Computed values

We ran optB88-vdW on MoSSe [P-6m2, #187] and found that its calculated min. direct gap is 0.858 eV.
When RbF [Fm-3m] is calculated with GGA-PBE, the calculated min. direct gap is 6.310 eV. Experiment gives it a band gap of 10.3 eV.
When WMo3S8 [P-6m2] (-2% biaxial strain in the (0001) plane) is calculated with HSE06@PBE, the calculated min. direct gap is 2.445 eV.
We ran PBEsol0 on Si3Ge2Sn [P3m1, #156] ((0001) in-plane biaxial strain of +2.4%) and found that its calculated min. direct gap is 0.996 eV.